Simulation summary

tetragonal Sc3CoCu2 in P4/mmm was studied in PET-OMat-S (machine-learned potential) (remark: without LO-TO splitting), where its highest phonon wavenumber at q = 0 (without LO–TO splitting) equals 262 cm^-1.
Within BKS (force field), tetragonal SiO2 in I4_1/amd (+0.5% uniaxial strain along [100]) is found to have an average volume per atom of 20.6 Å^3/atom. In the lab, unstrained SiO2 (P3221) shows a volume of 12.56 Å³/atom (diffraction).
Within HSE06 hybrid DFT, tetragonal Mg3Cu4Ga in I4/mmm is found to have a lowest zone-centre optic mode frequency (negative when imaginary) of 59.22 cm^-1.
orthorhombic Zn3STe2 in Imm2 was studied in HSE06 hybrid DFT (remark: doubtful: it includes the strain energy of another functional's geometry), where its formation enthalpy equals -0.68 eV atom⁻¹.
Within AM05, orthorhombic ordered Ge0.6Si0.4 in Imma is found to have an average volume per atom of 22.0 Å^3/atom.
Within OFR2, rhombohedral Pt3NiSe8 in R-3m is found to have a density of states within about 0.4 eV of the Fermi energy of 0.225 states/eV per atom.
Within SevenNet-0+D3(BJ) (machine-learned potential), trigonal HfSn4S4Se6 in P3m1 (-1% biaxial strain in the (0001) plane) is found to have an average volume per atom of 23.6 Å^3/atom.
Within r2SCAN meta-GGA, monoclinic Ti3N2O in C2/m is found to have a compression modulus of 265 GPa.
Within r2SCAN meta-GGA, trigonal TiCuB in P-3m1 (+3% biaxial strain in the (0001) plane) is found to have a lattice parameter along the a axis of 3.075 angstrom, a c lattice constant of 8.776 angstrom, a theoretical density of 5.647 g cm⁻³, a ⟨dNN⟩ of 2.192 angstrom, a min. B–1NN distance of 1.776 angstrom and a d_max from B to its first coordination shell of 1.776 angstrom.
Within r2SCAN meta-GGA, Na2FeC5N6H4O3 in Pnnm (-2% biaxial strain in the (001) plane) is found to have a calculated energy gap of 2.63 eV. As measured, unstrained Na2FeC5N6H4O3 (Pnnm) has an optical gap of 2.45 eV (single crystal, along a, 100 K, polarized absorption).
Within DFT-LDA, monoclinic InSH in Pm (remark: doubtful: it includes the strain energy of another functional's geometry) is found to have a formation enthalpy of -0.39 eV atom⁻¹.
Within DFT (PBEsol), tetragonal TiNi4Ge5 in P4/mmm is found to have a formation enthalpy of -0.21 eV atom⁻¹.
Within BLYP, WC in Fm-3m (on the lattice of TaC) (remark: doubtful) is found to have a Fermi-surface average of vF of 6.288 10⁵ m/s.
cubic Ta6AgAu in Pm-3 was studied in SG4, where its average volume per atom equals 17.4 Å^3/atom.
rhombohedral LaF2I in R-3m was studied in r2SCAN+D3(BJ) (remark: doubtful: two programs disagree under rev-vdW-DF2), where its calculated energy gap equals 3.46 eV.
Within HSE06+D3(BJ), trigonal ordered CrS1.5Se0.5 in P3m1 (+1% biaxial strain in the (0001) plane) is found to have a calculated energy gap of 0.48 eV.